formula, symmetry, method, remark, B0 [GPa], experiment
MoFeGa, I4mm, HSEsol, doubtful, 249, -
rutile-type WO2, -, LDA, -, 338, -
B2 PuSe, -, SevenNet-0 (machine-learned potential), -, 96, PuSe (Fm-3m): bulk modulus 98 GPa (high-pressure experiment)
Nb3Ru2Mo4, P-3m1, r2SCAN, -, 246, -
Ir4CuZnGa2, P4/mmm, PET-MAD-S 1.6 (machine-learned potential), -, 231, -
Zr3TiSb4, P-3m1, MACE-MPA-0 (machine-learned potential), -, 94, -
TaTiW2Co8, P3m1, PBEsol, -, 285, -
fcc Zr, -, rev-vdW-DF2, -, 93, Zr (P63/mmc): bulk modulus 91.1 GPa
BiI2, C2/m, PBEsol+D3, -, 25, -
TaNi7, P-6m2, PBEsol, -, 236, -
Ni3Al5, Cmmm, SevenNet-0 (machine-learned potential), -, 142, -
Sb4N6O, Pnnm, SevenNet-0 (machine-learned potential), -, 49, -